DFT results

Na2CoMnO4 (P-3m1)
functional: GGA-PBE
remark: doubtful
net magnetization: 0.36 μ_B/atom

hexagonal GaP (No. 194), at 1.5 GPa
functional: LDA
atomic volume: 21.6 Å³/atom
observed: GaP (F-43m) at ambient pressure: volume = 20.24 Å³/atom (diffraction)